| Crystal | Space group | Case | Functional | Result | measured |
|---|---|---|---|---|---|
| In$_7$Pb$_2$ | #162 | - | PET-OMat-S (machine-learned potential) | volume 29 Å^3/atom | - |
| PtRuAl$_2$ | #225 | - | GGA-PBEsol | formation energy -0.9 eV/atom | - |
| Ta$_3$NbCo$_4$Ge$_4$ | #215 | -0.5% uniaxial deformation along [110] | rVV10 | volume 16 Å^3/atom | - |
| ZrTiSb | #129 | - | r²SCAN | volume 21 Å^3/atom | - |
| ScZrCoZn | #99 | - | HSE | density of states within about 0.4 eV of the Fermi energy 0.487 states/eV per atom; spin polarisation near the Fermi level 6.54 %; maximum spin magnetic moment on a single atom 1.783 μ_B | - |
| CsKPdH$_2$ | #160 | with the lattice vectors of CsRbPdH$_2$ | HSEsol | computed energy gap 2.5 eV | - |
| LiSrCuClF5 | P1 | - | r²SCAN | average distance from Cl to its 2 nearest neighbors 2.394 Å | - |
| GaAl4N5 | I4/m | at 4 GPa | DD-r2SCANH | computed lowest direct bandgap 6.072 eV | - |
| α-BeO | - | +2% isotropic strain within the (10$\bar{1}$0) plane | r²SCAN | static relative permittivity 7 | unstrained BeO (P63mc): static permittivity = 7.35 (293 K, dielectric measurement at 2 MHz) |
| TiIr | #63 | - | HSE | formation energy -1.0 eV/atom | - |
| YScO4 | Cm | +2% biaxial strain in the (010) plane, other dimensions held | GGA-PBEsol | strain energy 10.39 meV per atom; average in-plane normal stress (+ tensile, − compressive) 6.946 GPa | - |
| PtAgCu$_3$ | #160 | with the lattice vectors of NiAgCu$_3$ | HSE03 | computed energy gap 0.0 eV | - |